DFT results

crystal  space group  case  functional  volume [Å³/atom]  measured
Al2 Ni1 Ru1  P4/mmm  (110) plane strained biaxially by -2%  PET-MAD-S 1.6 (machine-learned potential)  12.2  -
N8 Nb2 Ti3 W3  P3m1  (0001) plane strained biaxially by +2%  r²SCAN  10.5  -
Mo1 S2 Se6 W3  Pm  -  PBE+D3(BJ)  19.3  -
Cu2O  Pn-3m  -  r²SCAN  12.9  volume = 12.96 Å³/atom (diffraction)
ordered ZnS0.5Se0.5  P3m1  (11-20) plane strained biaxially by +1%  PBEsol  21.0  -
Ba1 O6 Sr1 Zr2  Fm-3m  -  PBE  14.9  -
O5 Ti1 W1  Pmn21  -  MACE-MPA-0 (machine-learned potential)  13.7  -
IrPt  R-3m  -1.5% biaxial strain in the (10-10) plane  MACE-MPA-0 (machine-learned potential)  14.7  -
Br3 Ge2 I3 Rb2  Cm  -  PET-OMat-S (machine-learned potential)  43.6  -
bcc Sb  -  -  SCAN  26.2  Sb (R-3m): volume = 29.99 Å³/atom (78 K, diffraction)
zinc blende InN  -  -  MS2  15.5  InN (P63mc): volume = 15.39 Å³/atom (diffraction)
MoPtS4  P-6m2  -  PBE+D3(BJ)  17.9  -
Pd1 Sb1  F-43m  -  PET-OMat-S (machine-learned potential)  27.1  Pd1 Sb1 (P63/mmc): volume = 20.10 Å³/atom (diffraction)
Ge2SSe  R-3m  -  r²SCAN  20.8  -
In2 N4 Ti1 Zn1  P-6m2  -  PET-OMat-S (machine-learned potential)  13.6  -
GeSiO4  P21  -1.5% biaxial strain in the (001) plane  r²SCAN  14.0  -
Mn2 O6 Sr3  R-3c  -  PBE+U  13.8  -
CuBiSCl2  Cmcm  -1% uniaxial strain along [100]  PET-OMat-S+D3(BJ) (machine-learned potential)  21.1  unstrained CuBiSCl2 (Cmcm): volume = 21.81 Å³/atom (diffraction)
Ta2W3N5  Cm  +1.5% biaxial strain in the (010) plane  r²SCAN  10.7  -
Hf1 Si3 Zr1  Cc  (001) plane strained biaxially by -2.4%  PBE  16.3  -
wurtzite CdO  -  -  MACE-MPA-0 (machine-learned potential)  17.0  CdO (Fm-3m): volume = 12.95 Å³/atom (diffraction)
Cr1 Nb1 S4  Cmmm  -  PBEsol  18.3  -
B1 Ga1 N4 Y2  P3m1  -  PBEsol  13.5  -
CaC2-type BaO2  -  (100) plane strained biaxially by +0.8%  PBE  17.8  unstrained BaO2 (I4/mmm): volume = 16.33 Å³/atom (diffraction)
ordered Cd0.2Zn0.8Se  R3m  (0001) plane strained biaxially by -0.5%  Stillinger-Weber (force field)  23.5  -
Al1 Nb1 O6 Sr2  P4/mmm  -  MACE-MPA-0 (machine-learned potential)  12.5  -
TaN  P63/mmc  -  PBEsol  10.6  volume = 9.89 Å³/atom (diffraction)
B2 RuAl  -  -2.4% uniaxial strain parallel to [110]  PET-MAD-S 1.6 (machine-learned potential)  13.1  unstrained RuAl (Pm-3m): volume = 13.39 Å³/atom (diffraction)
Fe2 Ni1 Pt1  Cmmm  (010) plane strained biaxially by -3%  EAM (force field)  11.6  -
CaF2-type CoSi2  -  (001) plane strained biaxially by -2%  LDA  12.1  unstrained CoSi2 (Fm-3m): volume = 12.87 Å³/atom (diffraction)
Al1 As1 In1 P1  P3m1  (0001) plane strained biaxially by -1.6%  GFN1-xTB (tight binding)  23.1  -
C2 Ta1 Zr1  P4/mmm  -  PBEsol  11.7  -